DFT results

Formula, Space group, System, lab value, Method, Remark, Result
strontium titanium tin oxide Sr2TiSnO6, "Fm-3m, No. 225", -, -, PET-OMat-S (machine-learned potential), without LO-TO splitting, ω_max(Γ) 794 cm⁻¹
ordered Ta0.25Nb0.75N, "Pmm2, No. 25", -2% biaxial strain parallel to (001), -, DFT-PBE, -, atomic volume 10.4 Å³/atom
sodium tin antimonide NaSnSb, "P6_3mc, No. 186", -, -, DFT-PBE, -, bulk modulus B0 22 GPa
cadmium tantalum oxide CdTa2O6, "C2/m, No. 12", -, -, DFT-PBEsol, -, formation enthalpy -2.53 eV per atom
Hg2Cd2S3Se, P3m1, -1.5% biaxial strain in the (11-20) plane, -, B3PW91, -, "theoretical direct gap Eg,dir 0.838 eV"
β-Li3PO4, -, -, "formation enthalpy = -2096 kJ/mol (powder, 298.15 K, evaluated thermochemical data)", DFT-PBEsol, -, formation enthalpy -2.47 eV per atom
TiSiC2, "P6_3mc, No. 186", +1.5% uniaxial deformation along [0001], -, PBE0, -, "theoretical direct gap Eg,dir 2.718 eV"
gamma-SnF2, -, +3% uniaxial deformation along [001], -, DFT-PBEsol, -, hole effective mass mh* harmonically averaged over directions 1.732 m_e; E(ε) − E(0) 0.901 meV per atom; stress along the uniaxial loading direction (positive for tension) 0.823 GPa
ordered Cd0.5Zn0.5WO4, "P2, No. 3", +1.6% uniaxial deformation along [001], -, DFT-PBE, -, E(ε) − E(0) 1.535 meV per atom; stress along the uniaxial loading direction (positive for tension) 2.492 GPa
bismuth ruthenium iron oxide BiRuFe2O6, "R3, No. 146", -, -, DFT-PBEsol, -, atomic volume 11.3 Å³/atom
MnNiGeO4, "Imma, No. 74", -, -, PBE+U, -, maximum local spin moment 4.600 μ_B
PbSnSSe, "R3m, No. 160", -0.8% biaxial strain parallel to (0001), -, DFT (LDA), -, E(ε) − E(0) 0.880 meV per atom; mean in-plane stress (negative in compression) -0.693 GPa
NbVS2Se2, "P3m1, No. 156", external pressure of 1.5 GPa, -, DFT (LDA), -, density of states N(E) averaged over approximately EF ± 0.2 eV 0.719 states/eV per atom; DOS spin polarization near EF -7.14 %; maximum local spin moment 0.702 μ_B
MoSi2C3, "P3m1, No. 156", -, -, DFT-PBE, -, density of states N(E) averaged over approximately EF ± 0.4 eV 0.277 states/eV per atom
zeta′-Ag2Ga, -, -0.5% biaxial strain parallel to (0001), -, PET-OMat-S (machine-learned potential), -, E(ε) − E(0) 0.381 meV per atom; mean in-plane stress (negative in compression) -0.710 GPa
Ba2PbSnO6, Fm-3m, -, -, DFT-HSE06, -, theoretical bandgap energy 0.36 eV
titanium bismuth iron oxide TiBiFe2O6, "R3, No. 146", +1.5% biaxial strain parallel to (0001), -, SevenNet-l3i5 (machine-learned potential), -, atomic volume 12.4 Å³/atom
titanium tungsten aluminum carbide Ti3W3Al2C4, "P-3m1, No. 164", "ε_biax = -2.25% in the (10-10) plane, all other strains zero", -, PET-MAD-S 1.6 (machine-learned potential), -, E(ε) − E(0) 18.52 meV per atom; mean in-plane stress (negative in compression) -11.20 GPa
NbAs, I41md, -, volume = 17.39 Å³/atom (diffraction), PET-OMAD-S (machine-learned potential), -, atomic volume 17.2 Å³/atom
Y-Ta-Re-Zn compound YTaReZn, "F-43m, No. 216", -, -, MACE-MPA-0 (machine-learned potential), -, polycrystalline longitudinal sound velocity 4.075 km/s; vt (polycrystal) 1.858 km/s; Debye characteristic temperature from elastic data 238.8 K
Cd3SeTe2, "P3m1, No. 156", -, -, DFT-PBEsol, -, G_Hill 14.37 GPa; Young's modulus (Voigt–Reuss–Hill average) 38.88 GPa; elastic stiffness coefficient c11 67.20 GPa; elastic stiffness coefficient c12 34.04 GPa; elastic stiffness coefficient c13 30.64 GPa
ordered In0.5Ga0.5O, "P3m1, No. 156", -, -, DFT-PBE, -, formation enthalpy -1.31 eV per atom
iron chromium sulfide FeCr2S4, "Fd-3m, No. 227", +2.4% uniaxial deformation along [110], -, SevenNet-0 (machine-learned potential), -, E(ε) − E(0) 1.545 meV per atom; stress along the uniaxial loading direction (positive for tension) 1.265 GPa
ordered ScAl0.5Ga0.5O3, "Cm, No. 8", -, -, SevenNet-0 (machine-learned potential), -, formation enthalpy -3.02 eV per atom
Re-Fe compound ReFe9, "P-6m2, No. 187", -, -, DFT (LDA), -, atomic volume 10.2 Å³/atom
ordered SnZr0.5Ti0.5O3, "Pmm2, No. 25", +1% uniaxial deformation along [001], -, optB88-vdW, doubtful, hole effective mass mh* harmonically averaged over directions 0.564 m_e
YBa2Cu3O7, Pmmm, -1% uniaxial strain along [100], -, WC, doubtful, density of states N(E) averaged over approximately EF ± 0.4 eV 0.344 states/eV per atom
cubic perovskite BaZrO3, -, -, "density = 6.232 g/cm³ (perovskite type, X-ray cell volume), a = 4.19 Å", DFT-r2SCAN, -, "density ρ 6.176 g cm⁻³; mean nearest-neighbour (NN) spacing 2.277 Å; a-axis length 4.205 Å; ⟨dNN⟩ (Ba site, 4-fold coordination) 2.973 Å"
ordered W0.5Mo0.5STe, "Pm, No. 6", -1.6% uniaxial deformation along [010], -, vdW-DF-cx, -, density of states N(E) averaged over approximately EF ± 0.4 eV 0.330 states/eV per atom
HfNiTi2Si4, P4/mmm, -, -, SevenNet-0 (machine-learned potential), doubtful: it relaxed to a cell whose proportions differ from the given one's by over 8%, formation enthalpy -0.50 eV per atom
yttrium molybdenum oxide Y6MoO12, "R-3, No. 148", -, -, MACE-MPA-0 (machine-learned potential), -, atomic volume 14.0 Å³/atom
Co3S4, Fd-3m, -, "density = 4.85 g/cm³ (linnaeite, calculated from X-ray cell), a = 9.42 Å (H1_1 (spinel type), diffraction)", DFT-PBE, -, "density ρ 5.056 g cm⁻³; mean nearest-neighbour (NN) spacing 2.165 Å; a-axis length 9.289 Å; ⟨dNN⟩ (S site, 4-fold coordination) 2.225 Å"